First-principles data

| Formula | Symmetry | Functional | Cell volume per atom [A^3/atom] | experiment |
|---|---|---|---|---|
| Rb2CuGaP2 | Pmmn | r²SCAN+rVV10 | 25 | - |
| NaNbSe2 | P63/mmc | r²SCAN+rVV10 | 20 | volume 20.10 Å³/atom (diffraction) |
| HgNa2S2 | Ibam | r2SCAN meta-GGA | 24 | - |
| In2Li | P-3m1 | r2SCAN meta-GGA | 23 | - |
| Ca2RhH6 | Fm-3m | r²SCAN+rVV10 | 10 | - |
| Pd2Cd5Ga | I4/mcm | r2SCAN meta-GGA | 19 | - |
| LiSbF6 | R-3 | r2SCAN meta-GGA | 13 | - |
| SrInSn | P63mc | GGA-PBE | 33 | - |
| MgN4Th2Zn | Pmc21 | DFT-LDA | 13 | - |
| Li2NbO6Sb | R3 | r2SCAN meta-GGA | 11 | - |
| AlN4SbZn2 | Pc | r2SCAN meta-GGA | 12 | - |
| α-KTe | - | r2SCAN meta-GGA | 43 | volume 43.66 Å³/atom (diffraction) |